PET-OMat-S (machine-learned potential) gives AgInGeTe3S in P1 a shear sound speed (polycrystalline) of 1.471 km s⁻¹ and a Debye temperature (elastic) of 152.2 K.
B3PW91 gives BeHg7SSe7 in P3m1 a computed electronic band gap of 0.37 eV.
r²SCAN predicts that Nb3Mo2WRu3Ni3 in P-1 has a calculated density of 10.98 g/cm³, an average nearest-neighbor distance of 2.696 Å, an a of 5.405 Å, a lattice parameter b of 5.454 Å, a unit-cell parameter c of 6.673 Å and a mean Mo–neighbor distance (12 nearest neighbors) of 2.724 Å.
r²SCAN predicts that RbInO2 in R-3m (-1.5% uniaxial strain along [0001]) has a mean lateral strain ε_lat of 0.293 %.
r²SCAN gives LaCoNiAs2 in I-4m2 (-3% uniaxial strain along [001]) (remark: doubtful: it relaxed to a cell whose proportions differ from the given one's by over 8%) a density of states N(E) averaged over approximately EF ± 0.2 eV of 0.454 states/eV per atom, a spin polarization ratio near the Fermi energy of -4.33 %, a largest atomic spin magnetic moment of 1.437 Bohr magnetons, a strain energy of 2.900 meV per atom and a uniaxial stress (+ tensile, − compressive) of -1.804 GPa.
r²SCAN predicts that NaAg3ZrTe4 in P-43m has a low-frequency dielectric constant of 7.3.
HSE06 predicts that ZrVW2 in P4/mmm (on the lattice of NbVW2) has a lowest optical-branch frequency at the BZ center (negative for an imaginary mode) of 79.63 cm^-1.
MACE-MPA-0 (machine-learned potential) predicts that CuGaAl in F-43m (remark: without LO-TO splitting) has a maximum zone-center phonon frequency (no LO-TO splitting) of 224 cm^-1.
r²SCAN gives MgV2O6 (magnesium metavanadate) in C2/m (-3.6% uniaxial strain along [100], other dimensions held) (remark: doubtful: a label or description may not fit the structure that was computed) a low-frequency dielectric constant of 11.5.
PBEsol predicts that Zr2PdH2 in I4/mmm has a lowest optical-branch frequency at the BZ center (negative for an imaginary mode) of 128.0 cm^-1, a phonon resistivity ρph perpendicular to c at T = 300 K of 32.69 μΩ·cm, a c-axis resistivity due to electron-phonon scattering at 300 K of 37.14 μΩ·cm, an electron-phonon coupling parameter of 0.653 and a mean free path of electrons at 300 K of 3.062 nm.
As measured, InN (F-43m) has a highest zone-centre phonon of 457 cm⁻¹ (film, Raman scattering). vdW-DF2 predicts that InN in P-6m2 (remark: without LO-TO splitting) has a maximum zone-center phonon frequency (no LO-TO splitting) of 232 cm^-1.
BEEF-vdW predicts that Sc3Bi2Se in C2/m has a cell volume per atom of 25.5 A^3/atom.